First-principles data

In experiments on unstrained SiO2 (P6222), the volume is 13.23 Å³/atom (diffraction).
Task: estimate the non-SCC DFTB (tight binding) result for SiO₂ (space group P6₄22, #181) ((11-20) plane strained biaxially by -3.6%).
Answer: volume 12.6 Å³ per atom

Q: What does rSCAN give for a nanosheet of Sn₃ZrS₈ (-1.2% equibiaxial in-plane strain)?
A: The hole mass (harmonic mean over directions) is 0.379 m_e.